Simulation summary

With PBEsol, we obtain for monoclinic WO3 in P2_1/c, no. 14 an a-axis lattice constant of 7.619 Å, a b-axis length of 7.501 Å, a unit-cell parameter c of 7.699 Å, a ρ_calc of 7.000 g/cm^3, an average nearest-neighbour interatomic distance of 1.809 Å and an angle β between the conventional lattice vectors a and c of 90.36 °. Experimentally, it has a = 7.297, b = 7.528, c = 7.68 Å (monoclinic, powder, P21/n setting, XRD Rietveld refinement, on the paper's own axes) and a density of 7.16 g/cm³ (specific gravity). Calculations on Pt2PdNiSi4 in Pm, no. 6 (biaxially strained by -1.5% in the (010) plane) with LDA yield an a-axis lattice constant of 5.337 Å, a b-axis length of 3.560 Å, a unit-cell parameter c of 5.765 Å, a ρ_calc of 10.12 g/cm^3, an average nearest-neighbour interatomic distance of 2.349 Å and a shortest Pt nearest-neighbour distance of 2.328 Å. With PBE, we obtain for MgCd2Te3 in P3m1, no. 156 an a-axis lattice constant of 4.662 Å, a unit-cell parameter c of 11.39 Å, a ρ_calc of 4.893 g/cm^3 and an average nearest-neighbour interatomic distance of 2.844 Å. With PBEsol, we obtain for Sr2PbMnO6 in P-3m1 (remark: not the ground state) an a-axis lattice constant of 5.574 Å, a unit-cell parameter c of 5.470 Å, a ρ_calc of 6.018 g/cm^3 and an average nearest-neighbour interatomic distance of 2.053 Å. With r2SCAN+rVV10, we obtain for ScGeSbTe4 in R3m, no. 160 (biaxially strained by +1% in the (0001) plane) an a-axis lattice constant of 4.214 Å, a unit-cell parameter c of 41.52 Å, a ρ_calc of 5.850 g/cm^3, an average nearest-neighbour interatomic distance of 2.905 Å, a shortest Sb nearest-neighbour distance of 2.952 Å and a longest Sb bond length in the first coordination shell of 3.275 Å. Calculations on BiNbTe4 in P-6m2, no. 187 with PBE+D3(BJ) yield an a-axis lattice constant of 3.668 Å, a unit-cell parameter c of 14.40 Å, a ρ_calc of 8.040 g/cm^3 and an average nearest-neighbour interatomic distance of 2.973 Å. With PBEsol, we obtain for GeScSbSe4 in I-4m2 an a-axis lattice constant of 5.554 Å, a unit-cell parameter c of 10.94 Å, a ρ_calc of 5.464 g/cm^3, an average nearest-neighbour interatomic distance of 2.723 Å, a shortest Ge nearest-neighbour distance of 2.778 Å and a longest Ge bond length in the first coordination shell of 2.822 Å. With PBEsol, we obtain for TiVSi4 in Amm2, no. 38 an a-axis lattice constant of 3.552 Å, a b-axis length of 3.454 Å, a unit-cell parameter c of 13.01 Å, a ρ_calc of 4.392 g/cm^3, an average nearest-neighbour interatomic distance of 2.468 Å and a shortest Si nearest-neighbour distance of 2.389 Å. Calculations on m-Ni4B3 with LDA yield an a-axis lattice constant of 6.261 Å, a b-axis length of 4.789 Å, a unit-cell parameter c of 7.710 Å, a ρ_calc of 7.846 g/cm^3, an average nearest-neighbour interatomic distance of 1.954 Å and an angle β between the conventional lattice vectors a and c of 101.9 °. Experiment gives it a = 6.428, b = 4.88, c = 7.819 Å (crystal structure refinement, on the paper's own axes) and a density of 7.43 g/cm³ (monoclinic, theoretical density from lattice). Calculations on BaSrAl2As2 in Pm with PBEsol yield an a-axis lattice constant of 5.359 Å, a b-axis length of 4.196 Å, a unit-cell parameter c of 7.208 Å, a ρ_calc of 4.392 g/cm^3, an average nearest-neighbour interatomic distance of 2.770 Å and an angle β between the conventional lattice vectors a and c of 90.42 °. Calculations on Al4ZrC4 in P-3m1, no. 164 with PBE yield an a-axis lattice constant of 3.352 Å, a unit-cell parameter c of 22.09 Å, a ρ_calc of 3.819 g/cm^3, an average nearest-neighbour interatomic distance of 2.050 Å, a shortest Al nearest-neighbour distance of 1.930 Å and a longest Al bond length in the first coordination shell of 2.207 Å. In experiments on it, a = 3.325, c = 21.972 Å (X-ray powder diffraction). With PBE, we obtain for Ca3Cu2O4Cl2 in I4/mmm, no. 139 (biaxially strained by +0.5% in the (001) plane) an a-axis lattice constant of 3.899 Å, a unit-cell parameter c of 21.75 Å, a ρ_calc of 3.840 g/cm^3, an average nearest-neighbour interatomic distance of 2.261 Å, a shortest O nearest-neighbour distance of 1.951 Å and a longest O bond length in the first coordination shell of 1.951 Å. When unstrained Ca3Cu2O4Cl2 (I4/mmm) is measured, a = 3.863 Å (powder). Calculations on Tl2BiSbTe4 in C2/m, no. 12 (+1.5% [100] uniaxial strain) with PBE yield an a-axis lattice constant of 16.29 Å, a b-axis length of 4.510 Å, a unit-cell parameter c of 7.831 Å, a ρ_calc of 7.316 g/cm^3, an average nearest-neighbour interatomic distance of 3.202 Å and a shortest Sb nearest-neighbour distance of 3.110 Å. Calculations on CsSnI2Br perovskite in P4/mmm with PBEsol yield an a-axis lattice constant of 6.180 Å, a unit-cell parameter c of 5.752 Å, a ρ_calc of 4.424 g/cm^3, an average nearest-neighbour interatomic distance of 3.231 Å, a shortest Br nearest-neighbour distance of 2.876 Å and a longest Br bond length in the first coordination shell of 2.876 Å. With PBE, we obtain for Tb4CoP in P4/mcc, no. 124 an a-axis lattice constant of 6.777 Å and a unit-cell parameter c of 6.288 Å. With PBE, we obtain for Hf2ZrSiO8 in P-4m2, no. 115 (under 1.5 GPa pressure) an a-axis lattice constant of 3.494 Å, a unit-cell parameter c of 10.63 Å, a ρ_calc of 7.736 g/cm^3 and an average nearest-neighbour interatomic distance of 1.992 Å.